DFT results

We ran r2SCAN on C15 GdMg₂ and found that its density is 4.28 g/cm³, its energy above competing phases is -12 meV/atom, its cohesive energy is 2.59 eV/atom and its states at Fermi level is 0.75 per eV per atom.
We ran PBE on CdAlIrS4 [Imma] and found that its magnetic moment is 0.0 μB/atom.
When bixbyite-type Al₂O₃ is calculated with HSE06, the volume is 9 Å³/atom. When Al2O3 (R-3c) is measured, the volume is 8.53 Å³/atom (diffraction).
When Ca2AsCl [R-3m] is calculated with r2SCAN, the electronic permittivity by r2SCAN is 5.27.
We ran HSE06 on cubic Y₂ZnS₄ [Fd-3m] and found that its calculated band gap is 1.7 eV.
When tetragonal TiVB₄ [I-4m2] is calculated with r2SCAN, the magnetic moment is 0.0 μB/atom.
We ran r²SCAN+rVV10 on CdV2O6 [Cmce] and found that its magnetic moment is 0.0 μB/atom.
We ran HSE06 on AgPbSF [P4/nmm] and found that its calculated least direct gap is 2.63 eV.
We ran r2SCAN on tetragonal Ag₃Mg₂F₇ [I4/mmm] and found that its density is 5.55 g/cm³, its energy above competing phases is 23 meV/atom and its cohesive energy is 3.99 eV/atom.
When tetragonal PbO [P4/nmm] is calculated with rev-vdW-DF2, the volume is 21 Å³/atom. As measured, PbO (P4/nmm) has a volume of 19.84 Å³/atom (diffraction).
We ran r2SCAN on A15 Ti₃Ir (spin-restricted) and found that its volume is 16 Å³/atom. When Ti3Ir (Pm-3n) is measured, the volume is 15.71 Å³/atom (diffraction).
We ran r2SCAN on hexagonal ZrTi₅Al₃ [P-6m2] and found that its volume is 17 Å³/atom.
When tetragonal KFe(CN₂)₂ [I-42d] is calculated with r2SCAN, the calculated least direct gap is 1.52 eV.
We ran HSE06 on monoclinic ZnAl₂Se₂S₂ [C2] and found that its calculated band gap is 3.4 eV.
When VO [R3m] is calculated with r²SCAN+U+rVV10, the volume is 10 Å³/atom. Measurements on VO (Fm-3m) find a volume of 8.57 Å³/atom (diffraction).
We ran r²SCAN+U on monoclinic NaCrF₃ [C2/c] and found that its volume is 13 Å³/atom.
When trigonal LiCaCrF₆ [P-31c] is calculated with PBEsol+DMFT at 600 K, the magnetic ions' share of the states at the poorer edge of the gap by DMFT, taken as 0 if there is no gap or a wide band sets it is 86 % and the mean lasting moment of the Cr atoms by DMFT is 2.9 μB.
We ran r2SCAN on tetragonal Ba₃Co₂Si₂F₄ [I4/mmm] (spin-restricted) and found that its formation energy is -2.4 eV/atom.
When La2SeS2 [Pnma] is calculated with HSE06, the calculated least direct gap is 1.26 eV, the density is 5.31 g/cm³ and the energy above competing phases is 31 meV/atom.
When Heusler TiMnCo₂ is calculated with PBE, the magnetic moment is 1.2 μB/atom.
We ran r2SCAN on titanite-type CaAlTaO₅ and found that its bulk modulus is 121 GPa.
When Sc3InN4 [Pm-3m] is calculated with r2SCAN, the formation energy is -1.6 eV/atom.
We ran r²SCAN+rVV10 on rhombohedral Ga₂HfF₆ [R-3] and found that its formation energy is -3.0 eV/atom.
When tetragonal OsNCl₃ [P4₂nm] is calculated with rev-vdW-DF2, the formation energy is -0.3 eV/atom.
We ran r²SCAN's harmonic phonons, and in part a learned potential's expansion of a structure that it relaxed and DFT didn't on orthorhombic Na₂CuP [Cmcm] and found that its zero-point shift of the gap, with r2SCAN's phonons is -48 meV, its shift of the gap at 300 K from the static crystal's, with r2SCAN's phonons is -71 meV and its change of the gap with temperature near 300 K, with r2SCAN's phonons is -0.123 meV/K.
We ran r2SCAN on orthorhombic Mn₃SeS₂ [Imm2] and found that its formation energy is -1.1 eV/atom.
We ran PBE on cubic Ga₂Si₂Te₅ [F-43m] and found that its magnetic moment is 0.0 μB/atom.
We ran r2SCAN on orthorhombic La₄O₄Se₃ [Amm2] and found that its calculated least direct gap is 1.85 eV. Experimentally, it has a band gap of 1.89 eV (diffuse reflectance).
When K2CuSb [Cmcm] is calculated with PBE, the volume is 33 Å³/atom.
When rhombohedral Ag₂PbWO₆ [R3] is calculated with r2SCAN, the density is 8.34 g/cm³, the energy above competing phases is 107 meV/atom and the cohesive energy is 4.56 eV/atom.
When triclinic NaCo₂(SeO₄)₂(OH)₂ [P-1] is calculated with r²SCAN+U, the volume is 11 Å³/atom.
We ran r2SCAN on the (11-20) surface of Pd2ZnAl2 [P-3m1] and found that its surface energy is 1.4 J/m2.